First-principles data

We ran r²SCAN on orthorhombic CdCa2PSb (Cmc21, No. 36) ([100] axis strained uniaxially by -0.5%) and found that its maximum distance from Ca to its first-shell neighbors is 3.609 Å and its average Poisson strain is 0.157 %.

We ran GGA-PBEsol on tetragonal Y2SeO6 (I-42m, No. 121) (remark: doubtful) and found that its hole conductivity effective mass (directional harmonic mean) is 2.200 mₑ.

When tetragonal niobium vanadium fluoride NbVF6 (I4/mmm, No. 139) ((110) in-plane biaxial strain of +1%) is calculated with HSE, the largest local spin magnetic moment μ_spin is 2.631 Bohr magnetons.

We ran GGA-PBEsol on triclinic Au3CuNi2Pt6Co4 (P1, No. 1) and found that its lattice constant a is 4.608 Å, its b lattice parameter is 5.433 Å, its c lattice constant is 9.603 Å, its density ρ is 16.57 g/cm^3 and its average nearest-neighbor distance is 2.537 Å.

When monoclinic Ag6Si2O7 (P2/c, No. 13) ([010] axis strained uniaxially by -1.5%) is calculated with r2SCAN0, the computed band-gap energy is 2.42 eV.

We ran GGA-PBEsol on hexagonal TlBiSeTe (P-6m2, No. 187) (remark: without LO-TO splitting) and found that its highest optical phonon frequency at Γ is 150 cm^-1.

We ran PET-OMAD-S (machine-learned potential) on rhombohedral Al4HgSb4Te (R3m, No. 160) and found that its formation energy from the elements is -0.13 eV atom⁻¹.

We ran PBE0@PBE on orthorhombic Al2GaPAs2 (Imm2, No. 44) (under biaxial strain of -3% in the (100) plane, other dimensions fixed) and found that its computed band-gap energy is 2.41 eV.

We ran GLLB-SC on triclinic C6H16O4P2 (P-1, No. 2) (pressurized to 2 GPa) and found that its computed band-gap energy is 5.70 eV.

We ran PBEsol+D3 on orthorhombic barium calcium cadmium phosphide BaCaCdP2 (Cmc21, No. 36) (with the lattice vectors of BaCaZnP2) and found that its hole conductivity effective mass (directional harmonic mean) is 0.303 mₑ.

We ran r²SCAN on hexagonal uranium cobalt silicide U2Co3Si (P63/mmc, No. 194) (remark: doubtful) and found that its average volume per atom is 14.0 Å³/atom.

Measurements on BaAg2 (Imma) find a volume of 28.16 Å³/atom (diffraction). When hexagonal BaAg2 intermetallic (P6/mmm, No. 191) is calculated with HSE, the average volume per atom is 30.6 Å³/atom.